## GdSH (space group P6̄m2)
PBEsol+SOC results
calculated energy gap: 0.4 eV

## TiO₂ (space group P6₃/mmc), 8 GPa
GFN1-xTB (tight binding) results
calculated energy gap: 3.3 eV
experiment: TiO2 (anatase, I41/amd) at ambient pressure: band gap = 3.14 eV (powder, single-beam photoacoustic spectroscopy)

## In₃Al₂P₃Sb₂ (space group Imm2), in the In₃Al₂As₃Sb₂ lattice
DFT-HSE06 results
calculated energy gap: 0.8 eV

## CaGe₂P₂ (space group R3̄m), (0001) in-plane biaxial strain of +1.6%
DFT-HSE06 results
calculated energy gap: 0.0 eV

## Mo₅Rh₃Ni₂ (space group Cm), 10 GPa
vdW-DF2 results
calculated energy gap: 0.0 eV

## Xe (space group Fm3̄m), 4.5 GPa
HSE06+D3 results
calculated energy gap: 7.5 eV
experiment: Xe (solid) at ambient pressure: band gap = 9.28 eV (ionization to conduction band bottom)

## CdZn₂HgS₄ (space group I4̄)
DFT-r2SCAN results
calculated energy gap: 1.4 eV

## Fe₆Al₂SnPb₃ (space group Imm2), 9 GPa
HSEsol results
calculated energy gap: 0.0 eV